Within DFT (PBEsol), MnFeCoNi9 (space group Amm2) is found to have a density of 9.087 g/cm³, a mean distance to the nearest neighbour of 2.445 Å, a lattice constant a of 3.488 Å, a lattice constant b of 4.938 Å, a lattice constant c of 14.81 Å and a mean distance from the Co site to its 12 nearest neighbours of 2.454 Å. Within DFT (PBE), HfNiSi (space group F-43m) (at 16 GPa) is found to have a lattice constant a of 5.626 Å, a density of 9.896 g/cm³ and a mean distance to the nearest neighbour of 2.436 Å. Within DFT (PBEsol), Ag5AuSn2 (space group Pm) (on the lattice of Ag5CuSn2) is found to have a mean distance to the nearest neighbour of 2.881 Å and a mean distance from the Au site to its 12 nearest neighbours of 2.913 Å. MgZn$_2$O$_3$ (space group P3m1) (at 12 GPa) was studied in HSE06@PBE, where its computed band gap equals 3.28 eV. Experiment gives MgZn2O3 (alloy, P63mc) a band gap of 3.99 eV (film, optical transmission).